First-principles data

Calculations on tetragonal Pt2Cu5Ni (No. 139) (under biaxial strain of +1% in the (100) plane) with GGA-PBEsol (remark: without LO-TO splitting) yield a highest optical phonon frequency at Γ of 260 cm^-1.

With GGA-PBEsol, we obtain for BeCu2SnSeS3 (P1) (at 20 GPa) (remark: without LO-TO splitting) a highest optical phonon frequency at Γ of 721 cm^-1.

Calculations on orthorhombic ordered Ga0.8Al0.2P0.8As0.2 (No. 44) ((010) biaxial strain, ε_∥ = +1.6%, ε_⊥ = 0) with r²SCAN (remark: without LO-TO splitting) yield a highest optical phonon frequency at Γ of 443 cm^-1.

Calculations on monoclinic ordered Cd0.4Zn0.6O (No. 8) with PET-MAD-S 1.6 (machine-learned potential) (remark: without LO-TO splitting) yield a highest optical phonon frequency at Γ of 552 cm^-1.

With GGA-PBEsol, we obtain for orthorhombic Hf2N2Se (No. 71) (remark: without LO-TO splitting) a highest optical phonon frequency at Γ of 676 cm^-1.

Calculations on trigonal BaLaAu2Sn2 (No. 164) with SevenNet-0 (machine-learned potential) (remark: without LO-TO splitting) yield a highest optical phonon frequency at Γ of 128 cm^-1.

With r²SCAN, we obtain for monoclinic Lu2Si2O7 (No. 12) (under biaxial strain of -3% in the (100) plane) (remark: without LO-TO splitting) a highest optical phonon frequency at Γ of 1091 cm^-1.

Calculations on gray antimony (Sb) (under biaxial strain of -0.5% in the (11-20) plane) with GGA-PBEsol (remark: without LO-TO splitting) yield a highest optical phonon frequency at Γ of 139 cm^-1. In the lab, unstrained Sb (rhombohedral beta-phase (grey arsenic type), R-3m) shows a highest zone-centre phonon of 149.2 cm⁻¹ (Raman spectroscopy).

With HSE, we obtain for cubic NiGe (No. 198) (remark: without LO-TO splitting) a highest optical phonon frequency at Γ of 252 cm^-1.

With PET-OMAD-S (machine-learned potential), we obtain for trigonal Cu2ZrP2 (No. 164) (remark: without LO-TO splitting) a highest optical phonon frequency at Γ of 355 cm^-1.

With r²SCAN, we obtain for rhombohedral CdHfO3 (No. 148) (using the CaHfO3 cell parameters) (remark: without LO-TO splitting) a highest optical phonon frequency at Γ of 638 cm^-1.

With PET-MAD-S 1.6 (machine-learned potential), we obtain for Au2ZnSnS3Te (Cm) (remark: without LO-TO splitting) a highest optical phonon frequency at Γ of 332 cm^-1.

Calculations on NiAl4 (R-3m) with PET-OMat-S (machine-learned potential) (remark: without LO-TO splitting) yield a highest optical phonon frequency at Γ of 348 cm^-1.

Calculations on ZrNb3C3 (R3m) (at 3 GPa) with PET-OMat-S (machine-learned potential) (remark: without LO-TO splitting) yield a highest optical phonon frequency at Γ of 643 cm^-1.

Calculations on cubic CaAl2La (No. 225) with HSE (remark: without LO-TO splitting) yield a highest optical phonon frequency at Γ of 224 cm^-1.

With r²SCAN, we obtain for rhombohedral Ga4AlN2As3 (No. 160) (under biaxial strain of -0.5% in the (0001) plane) (remark: without LO-TO splitting) a highest optical phonon frequency at Γ of 692 cm^-1.